First-principles data

Nb₃TaMo₄ in P4/mmm by hybrid DFT (HSE06) -> volume 16.4 Å^3/atom
GaAl₃B₂Sb₆ in P3m1 by PET-OMAD-S (machine-learned potential) -> B_0 60 GPa
Ba₂LuO₃F in P4/nmm by DFT (PBEsol) -> lowest ω_opt(Γ) (< 0 if imaginary) 37.48 cm^-1, relative permittivity ε_r (electronic contribution, averaged over directions) 3.841, long-wavelength refractive index n_∞ averaged over polarisation directions 1.960, Δn (n_e − n_o) -0.033
BaCuGaSi2 in I-4m2 by DFT (PBEsol) -> elastic modulus C33 135.6 GPa, elastic modulus C44 50.38 GPa, isotropic Poisson ratio (VRH) 0.253, longitudinal acoustic velocity (polycrystalline average) 4.926 km s⁻¹, v_t (polycrystal) 2.832 km s⁻¹, Debye temperature from elastic constants 349.8 K
α-MoB2 in P6/mmm by r2SCAN+D3(BJ)-ATM+SOC -> volume 8.7 Å^3/atom; vs experiment: volume = 8.14 Å³/atom (diffraction)
Al₄NAs₃ in Pmm2 by r2SCAN+D3(BJ) -> calculated VBM–CBM gap 0.00 eV
HfNiCuIn in F4̄3m by DFT (PBEsol) -> lowest ω_opt(Γ) (< 0 if imaginary) 131.6 cm^-1, λ_e-ph 0.276, electron mean free path at 300 K 7.420 nm
CaPdBi in F4̄3m by DFT (PBEsol) -> volume 25.0 Å^3/atom
Ga3AlPAs3 in P3m1 by DFT-LDA -> calculated VBM–CBM gap 0.77 eV
MoTeS4 in P2/m, +2% biaxial strain in the (100) plane by r2SCAN+rVV10 -> unit-cell parameter a 6.094 Å, unit-cell edge length b 3.729 Å, unit cell dimension c 6.548 Å, crystallographic density D_x 4.191 g/cm3, average nearest-neighbor distance 2.503 Å, minimum first-shell distance around Te 2.609 Å
SnSi₇C₂Ge₆ in Imm2 by GFN1-xTB (tight binding) -> volume 20.1 Å^3/atom
Ta6GaSb in Pm-3 by PET-OMat-S (machine-learned potential) -> ΔE_f -0.09 eV atom⁻¹
YInSiGeO₇ in P1 by DFT-LDA (remark: doubtful) -> hole effective mass (harmonic mean over directions) 2.038 m₀
SrRu₂GeAs in I4mm by PBEsol+DMFT -> largest screened d-shell local moment in the paramagnetic phase 0.088 μB, highest instantaneous on-site magnetic moment of the d electrons 1.439 μB, QP mass enhancement 1.125
BiNbO₄ in C2/c, biaxial ε_∥ = -2%, (001) plane by LC-ωPBE (remark: without LO-TO splitting) -> highest optical phonon frequency at Γ 799 cm^-1; vs experiment: unstrained BiNbO4 (Pnna): highest zone-centre phonon = 894 cm⁻¹ (powder, Raman scattering at room temperature)
Mg₆HgO₇ in I4/mmm by DFT (PBEsol) -> electronic DOS in a window of about ±0.4 eV centered on the Fermi energy 0.029 states/eV per atom, G_H 75.64 GPa, Young's modulus E in the Hill approximation 192.9 GPa, elastic modulus C11 296.4 GPa, elastic modulus C12 84.64 GPa, elastic modulus C13 90.25 GPa
Al₅As₂P₃ in R3m, biaxial ε_∥ = -0.75%, (0001) plane by GFN1-xTB (tight binding) -> E_strained − E_unstrained 1.117 meV atom⁻¹, average of the two in-plane principal stresses (tension taken as positive) -1.127 GPa
NiZrO₃ in R3̄, biaxial ε_∥ = +1%, (101̄0) plane by PBEsol+DMFT -> largest screened d-shell local moment in the paramagnetic phase 1.886 μB, highest instantaneous on-site magnetic moment of the d electrons 1.919 μB
BeZn₄S₅ in I4̄m2 by DFT (PBEsol) -> Δn (n_e − n_o) 0.012
RhIn in P63/mmc by DFT-LDA -> volume 18.3 Å^3/atom; vs experiment: RhIn (Pm-3m): volume = 16.32 Å³/atom (diffraction)
AgHg₂InSe₄ in I4̄2m by DFT (r2SCAN) -> volume 28.8 Å^3/atom
AgZr₃ in P6̄m2 by DFT-LDA -> calculated VBM–CBM gap 0.00 eV
AlSCl in P3m1, +1% axial strain in the [11̄00] direction by revPBE0 -> calculated VBM–CBM gap 5.69 eV
CuSn5 in Cmmm, on the lattice of AgSn5 by DFT (PBEsol) -> lowest ω_opt(Γ) (< 0 if imaginary) -62.65 cm^-1